DFT results

| formula | space group | case | experimental value | functional | remark | result |
|---|---|---|---|---|---|---|
| Ag | Fm-3m | +0.75% biaxial strain in the (111) plane | - | LDA | - | DOS within ~0.2 eV of EF 0.257 states/eV per atom; average Fermi velocity 14.42 10⁵ m/s |
| Al₂NiS₄ | C2/m, #12 | - | - | PET-OMat-S (machine-learned potential) | not the ground state | atomic volume 16.7 A^3/atom |
| GaAl2B2As5 | R3m | - | - | HSE | - | strong-absorption edge at α = 10 × 10⁴ cm⁻¹ 2.977 eV; reflectivity at 589 nm 28.91 %; 589 nm refractive index 3.324; k at 589 nm 0.084; 193 nm refractive index 2.006; k at 193 nm 3.208 |
| C₄Cl₆ | C2/m, #12 | at a pressure of 1.5 GPa | - | rVV10 | doubtful: two programs disagree under rVV10 | electron effective mass 1.44 m_e |
| TiIr | P4/mmm | -1.6% uniaxial strain along [110] | - | AM05 | - | DOS within ~0.2 eV of EF 0.987 states/eV per atom; average Fermi velocity 4.274 10⁵ m/s |
| GaNaSTe | Ima2, #46 | at a pressure of 4.5 GPa | - | TASK | - | calculated Eg^dir 2.084 eV |
| Fe5Ga2Si | I4/mmm | -1.5% biaxial strain in the (001) plane | - | GGA-PBEsol | - | total energy per atom referenced to zero strain 5.548 meV atom⁻¹; mean in-plane normal stress in the tension-positive convention -5.265 GPa |
| Mo₂V₄MnTi | Pmmn, #59 | ε_biax = -0.8% in the (001) plane | - | GGA-PBEsol | - | calculated VBM–CBM gap 0.00 eV |
| WFeS₂Se₂ | C2/m, #12 | - | - | r2SCAN+rVV10 | - | magnetic moment 0.50 Bohr magnetons per atom |
| Ba₂OTe | P4/nmm, #129 | ε_biax = -3% in the (001) plane | - | HSE | doubtful: two programs disagree under PBEsol | mean nearest-neighbour distance 2.753 angstrom; shortest bond length from Ba to its first coordination sphere 2.449 angstrom |
| LaTlSeTe | P-6m2 | -1.6% biaxial strain in the (0001) plane | - | PBE0 | - | calculated Eg^dir 3.333 eV; total energy per atom referenced to zero strain 3.346 meV atom⁻¹; mean in-plane normal stress in the tension-positive convention -0.949 GPa |
| Ag2CdSnSTe3 | Cm | Cm order with 67% unlike pairs | - | HSE | - | atomic volume 31.5 A^3/atom |
| Ta₂SrAs₂O₁₁ | Cm, #8 | - | - | HSE | - | ⟨d⟩ from the As site to its 4 NNs 1.686 angstrom |
| Si3N | Cmmm | - | - | LAK | - | calculated VBM–CBM gap 0.00 eV |
| CoHfGe | Pnma, #62 | +4.5% (010) biaxial strain, out-of-plane dimension fixed | - | r²SCAN | - | DOS within ~0.4 eV of EF 0.668 states/eV per atom; total energy per atom referenced to zero strain 66.00 meV atom⁻¹; mean in-plane normal stress in the tension-positive convention 14.29 GPa |
| AuPtCu₇ | Imm2, #44 | ε_biax = +0.8% in the (100) plane | - | r²SCAN | - | unit-cell edge length a 2.700 angstrom; b 7.965 angstrom; unit-cell parameter c 10.72 angstrom; mass density 12.05 g/cm3; mean nearest-neighbour distance 2.544 angstrom; shortest bond length from Au to its first coordination sphere 2.652 angstrom |
| WSSe | P6̄m2, #187 | ε_biax = -1% in the (0001) plane | - | GFN1-xTB (tight binding) | doubtful: it relaxed to a cell whose proportions differ from the given one's by over 8% | reciprocal of the direction-averaged inverse hole effective mass 1.173 m_e; total energy per atom referenced to zero strain 2.541 meV atom⁻¹; mean in-plane normal stress in the tension-positive convention -2.306 GPa |
| Cu₂Nb₅ | I4/mmm, #139 | - | - | PET-OMat-S (machine-learned potential) | - | bulk modulus 160 GPa |
| FeYKCl₆ | P312, #149 | - | - | SevenNet-l3i5 (machine-learned potential) | - | atomic volume 29.7 A^3/atom |
| AlIn₃NP₃ | P3m1, #156 | - | - | rev-vdW-DF2 | doubtful: it includes the strain energy of another functional's geometry | ΔEf -0.16 eV per atom |
| C30H16N9 | P-1 | at 2 GPa | C30H16N9 (P-1) at ambient pressure: volume = 11.43 Å³/atom (100 K, diffraction) | BEEF-vdW | doubtful | atomic volume 10.8 A^3/atom |
| Cu₃FeHf₄ | Pmmm, #47 | ε_biax = +2.4% in the (001) plane | - | GGA-PBEsol | - | DOS within ~0.2 eV of EF 1.017 states/eV per atom; spin polarization P close to the Fermi level 1.09 %; largest single-site spin moment (m_max) 0.434 μ_B; mean in-plane normal stress in the tension-positive convention 4.850 GPa |
| ordered Zr₂Co₂Al₀.₅In₀.₅ | C2/m, #12 | - | - | MACE-MPA-0 (machine-learned potential) | - | minimum optical phonon frequency ω_min at the Γ point (imaginary modes negative) 71.51 cm-1 |
| AlIn₂BN₄ | Pm, #6 | - | - | r²SCAN | - | calculated VBM–CBM gap 1.34 eV |
| 1T-tin(IV) selenide | P3̄m1, #164 | +1.5% (101̄0) biaxial strain, out-of-plane dimension fixed | - | rev-vdW-DF2 | - | reciprocal of the direction-averaged inverse hole effective mass 0.662 m_e; total energy per atom referenced to zero strain 2.675 meV atom⁻¹; mean in-plane normal stress in the tension-positive convention 1.084 GPa |
| In2GaAlN4 | Imm2 | +2% biaxial strain in the (001) plane, other dimensions held | - | SevenNet-l3i5 (machine-learned potential) | - | total energy per atom referenced to zero strain 9.086 meV atom⁻¹; mean in-plane normal stress in the tension-positive convention 5.106 GPa |
| C2Cl4N3P | Cmcm | +1% biaxial strain in the (001) plane, other dimensions held | - | M06-2X | - | calculated Eg^dir 7.616 eV |
| Ti₃HfCN₂ | P1, #1 | uniaxial strain ∥ [100]: -1.6% | - | GGA-PBEsol | - | atomic volume 11.4 A^3/atom |
| SnIn2Se4 | R-3m | - | - | LDA | - | DOS within ~0.2 eV of EF 0.101 states/eV per atom |
| AgCN (silver cyanide) | R3m, #160 | - | - | vdW-DF-C09 | - | elastic stiffness constant C13 30.46 GPa; elastic stiffness constant C33 455.0 GPa; elastic stiffness constant C44 0.64 GPa; Voigt-Reuss-Hill Poisson ratio ν_VRH 0.350 |
| CaC₂ (calcium acetylide) | P1̄, #2 | - | CaC2 (phase not stated): refractive index = 1.75 (at 589 nm, tetragonal form) | GGA-PBEsol | - | minimum optical phonon frequency ω_min at the Γ point (imaginary modes negative) 239.0 cm-1; mean electronic dielectric constant ε∞ 4.176; orientationally averaged refractive index in the long-wavelength limit 2.043 |
| Pt₇Mo₆ | R3̄m, #166 | at the lattice parameters of Ta₆Pt₇ | - | HISS | - | calculated VBM–CBM gap 0.00 eV |